Calculated properties

DFT-HSE06 run on FeTcO3 (No. 33) finished: net magnetization = 0.00 μB/atom
r2SCAN+rVV10 run on barium magnesium carbonate (No. 148) finished: net magnetization = 0.00 μB/atom
DFT-r2SCAN run on BaSrAsI (No. 186) finished: net magnetization = 0.00 μB/atom
DFT-r2SCAN run on ZrAl (No. 187) finished: net magnetization = 0.00 μB/atom
DFT-r2SCAN run on NpNi4Zn (F-43m) finished: net magnetization = 0.00 μB/atom
DFT-r2SCAN run on YPt2In (No. 194) finished: net magnetization = 0.00 μB/atom
DFT-r2SCAN run on CeFe10Si2 (C2/m) finished: net magnetization = 1.82 μB/atom
r2SCANh run on LaPtAs (No. 194) finished: net magnetization = 0.00 μB/atom
DFT-r2SCAN run on LiLaSiO4 (I-4) finished: net magnetization = 0.00 μB/atom
DFT-r2SCAN run on Fe3Pd (P63/mmc) finished: net magnetization = 2.33 μB/atom
DFT-r2SCAN run on Cs4AuCl3 (Pm-3m) finished: net magnetization = 0.00 μB/atom
DFT-r2SCAN run on Na2MoO4 (Pc) finished: net magnetization = 0.00 μB/atom
r2SCAN+rVV10 run on barium iodide (No. 164) finished: net magnetization = 0.00 μB/atom
DFT-r2SCAN run on RuSiS (No. 14) finished: net magnetization = 0.00 μB/atom
r2SCAN+U run on Cs2NiPdF8 (No. 123) finished: net magnetization = 0.00 μB/atom
DFT-r2SCAN run on Au2GaSn (P-6m2) finished: net magnetization = 0.00 μB/atom
DFT-r2SCAN run on K3Pt4In2 (No. 74) finished: net magnetization = 0.00 μB/atom
DFT-r2SCAN run on ReOs9 (No. 160) finished: net magnetization = 0.00 μB/atom
r2SCAN+rVV10 run on RbAu2IBr6 (No. 1) finished: net magnetization = 0.00 μB/atom
rev-vdW-DF2 run on Cs2TaCl6 (No. 225) finished: net magnetization = 0.11 μB/atom
DFT-PBE run on Li8MgGe (P4/nmm) finished: net magnetization = 0.00 μB/atom
DFT-r2SCAN run on CeAlGe (No. 109) (remark: the magnetic order is undecided) finished: net magnetization = 0.34 μB/atom; vs experiment: saturation moment per atom = 0.2667 μB (in a saturating field, along a, 1.8 K, vibrating-sample magnetometry at 140 kOe)
DFT-r2SCAN run on TiFe (No. 65) finished: net magnetization = 0.20 μB/atom
DFT-HSE06 run on lithium thulium oxide (No. 141) (remark: 4f moments left out) finished: net magnetization = 0.00 μB/atom